| Compound | Space group | System | experimental value | Theory | Remark | Result |
|---|---|---|---|---|---|---|
| In3Ga2PSb4 | No. 44 | - | - | WC | - | DOS near EF (about ±0.4 eV) 0.063 states/eV per atom |
| Cs2TeCl4Br2 | No. 139 | - | - | PBEsol+D3(BJ) | - | conduction-band effective mass 0.63 m_e |
| ZrRhAl5 | P4/mmm | neutral Rh-on-Zr antisite, 28-atom cell | - | DFT (PBEsol) | - | DOS near EF (about ±0.4 eV) 0.313 states/eV per atom |
| YAu | P21/m | - | YAu (Pm-3m): volume 22.54 Å³/atom (diffraction) | HSE06 hybrid DFT | - | mean atomic volume 24 Å³ per atom |
| (010)-oriented CuPS surface | No. 62 | thickness t = 8.8 Å | - | HSE06 hybrid DFT | doubtful: it includes the strain energy of another functional's geometry | surface energy γ 0.5 J/m2 |
| ScHf3Ir12 | No. 123 | neutral iridium vacancy (site 3 of 5), periodic cell with 32 atoms | - | r2SCAN meta-GGA | - | DOS near EF (about ±0.4 eV) 0.797 states/eV per atom |
| (110)-oriented HfIrSn surface | No. 216 | thickness t = 8.9 Å | - | mBEEF | - | work function φ 4.2 eV |
| NiAuSn4 | No. 14 | - | - | MS0 | - | calculated VBM–CBM gap 0.0 eV |